- KBiHf2O6 [Pmm2], under 7.5 GPa pressure: DFT-PBE calculated minimum vertical band gap 3.747 eV
- Ge2SiN4 [Cc]: DFT-PBE calculated bandgap energy 2.4 eV
- Sr3Ti2SnO9 [P4/mmm], +3% biaxial strain in the (001) plane: DFT-PBE mean atomic volume 13 Å3/atom
- Zr4C3N [R-3m], +1.6% biaxial strain in the (10-10) plane: WC density of states within about 0.2 eV of the Fermi energy 0.174 states/eV per atom
- SbBiSe2Te [R3m]: r2SCAN+D3(BJ) (remark: without LO-TO splitting) highest Γ-point phonon frequency 183 1/cm [experiment: highest zone-centre phonon = 186.6 cm⁻¹ (5 K, polarised Raman scattering)]
- Sn3Si4C5Ge2 [Cm], under 4.5 GPa pressure: DFT-r2SCAN unit-cell parameter a 13.05 angstrom, length of lattice vector b 3.149 angstrom, length of lattice vector c 9.951 angstrom, mass density 5.476 g/cm3, nearest-neighbor distance averaged over all atoms 2.020 angstrom, minimum first-shell distance around Si 1.815 angstrom
- PbZnSe2 [R-3m]: DFT-r2SCAN density of states within about 0.2 eV of the Fermi energy 0.028 states/eV per atom
- NbCr2MoN4 [Pmm2]: SevenNet-0 (machine-learned potential) ΔEf -0.5 eV per atom
- NaCaIn3P4 [P-43m], on the lattice of NaSrIn3P4: PBE+D4 calculated minimum vertical band gap 0.383 eV
- arsenopyrite (FeAsS), (100) biaxial strain, ε = -4.5%: PET-OMat-S (machine-learned potential) mean atomic volume 13 Å3/atom [experiment: unstrained FeAsS (P21/c): volume = 14.62 Å³/atom (diffraction)]
- HgMg3S2Se2 [P3m1]: DFT-PBEsol mean atomic volume 25 Å3/atom
- CuO [P42/mmc], uniaxial strain ε = +2% along [100]: PET-OMat-S (machine-learned potential) mean atomic volume 11 Å3/atom [experiment: unstrained CuO (C2/c): volume = 10.11 Å³/atom (diffraction)]
- ZrSi5C6 [P3m1]: WC electron band mass 0.72 mₑ
- TiBiFe2O6 [R3], (0001) biaxial strain, ε = +3%: DFT-PBEsol density of states within about 0.2 eV of the Fermi energy 0.745 states/eV per atom, maximum atom-resolved spin moment 3.562 μB, average of the two in-plane principal stresses (tension taken as positive) 7.301 GPa
- rocksalt HfC: DFT-PBE density of states within about 0.2 eV of the Fermi energy 0.140 states/eV per atom
- Ca3NiReSe7 [I4mm]: DFT-PBE (remark: doubtful: it includes the strain energy of another functional's geometry) ΔEf -0.8 eV per atom